First-principles data

BeZn2CdTe4 [P-42m] | PET-OMAD-S+D3(BJ) (machine-learned potential) | volume: 26.8 Å³/atom
PH<sub>2</sub>F<sub>3</sub> [Cmcm], at 2 GPa | PBEsol+D3 | volume: 9.5 Å³/atom
NiMoTi<sub>2</sub> [Cmmm] | AM05 | volume: 14.2 Å³/atom
MgCoSb [F-43m] | MACE-MPA-0 (machine-learned potential) | volume: 18.7 Å³/atom
Li5TlO4 [P2/m] | DFT (PBEsol) | volume: 9.7 Å³/atom; vs lab value: Li5TlO4 (P42/nmc): volume 10.34 Å³/atom (diffraction)
delafossite AgInO2 [R-3m] | DFT (PBEsol) | volume: 14.7 Å³/atom; vs lab value: volume 14.63 Å³/atom (diffraction)
Pb<sub>5</sub>SSe<sub>3</sub>Te [I4mm] | r²SCAN+SOC | volume: 30.4 Å³/atom
Sr<sub>5</sub>BaSSe<sub>3</sub>Te<sub>2</sub> [Cm], -2.4% uniaxial strain along [100] | r²SCAN+D4 | volume: 32.6 Å³/atom
MoCrSi<sub>4</sub>C<sub>6</sub> [P3m1] | OFR2 | volume: 11.0 Å³/atom
Na2PdF3Br [Amm2] | OFR2 | volume: 16.1 Å³/atom
Au<sub>3</sub>Zr<sub>2</sub> [P4/nmm] | DFT (PBEsol) | volume: 18.7 Å³/atom
VTi<sub>3</sub>Si<sub>2</sub> [Cmmm] | SevenNet-l3i5 (machine-learned potential) (remark: doubtful: it relaxed to a cell whose proportions differ from the given one's by over 8%) | volume: 14.7 Å³/atom
Al<sub>8</sub>CuAgW<sub>2</sub> [P312] | r2SCAN meta-GGA | volume: 15.2 Å³/atom
Ca2HfVN4 [P2/m] | MACE-MPA-0 (machine-learned potential) | volume: 12.1 Å³/atom
B1 sodium bromide, +2% uniaxial strain along [110] | DFT-LDA | volume: 24.8 Å³/atom; vs lab value: unstrained NaBr (Fm-3m): volume 26.64 Å³/atom (diffraction)
Au4SnSiBi4 [Pm] | r2SCAN meta-GGA | volume: 26.3 Å³/atom